Compound	Symmetry	System	Functional	Atomic volume [A^3/atom]	experiment
titanium ditelluride	Pbcn, #60	-	MACE-MPA-0 (machine-learned potential)	27.5	TiTe2 (P-3m1): volume 26.76 Å³/atom (diffraction)
delafossite silver indium oxide	R-3m, #166	(11-20) plane strained biaxially by +0.8%	r2SCAN-L	15.1	unstrained AgInO2 (R-3m): volume 14.63 Å³/atom (diffraction)
AuCuGa2Te3Se	Cm	-	HISS	26.9	-
Hf2GaC	R-3m	-	DFT-HSE06	16.2	-
MgAg4Sn	F-43m, #216	-	DFT-r2SCAN	19.6	-
Ta2V3Cr	R-3m, #166	-	DFT-r2SCAN	14.6	-
ordered ScZn0.5Cd0.5Sn	Amm2, #38	-	DFT-HSE06	21.3	-
Zr8As3P	I4mm	-	DFT-PBEsol	18.9	-
Sc2FeRuIn2	Amm2, #38	under uniaxial strain of +3.6% in the [100] direction	SOGGA	17.4	-
Sc3ZnO	Pm-3m, #221	-	HSEsol	16.0	-
Nb3B4	Immm, #71	(100) plane strained biaxially by -2.4%	DFT-HSE06	10.0	unstrained Nb3B4 (Immm): volume 10.97 Å³/atom (diffraction)
Ba2O	P4/nmm, #129	-	DFT-r2SCAN	41.7	-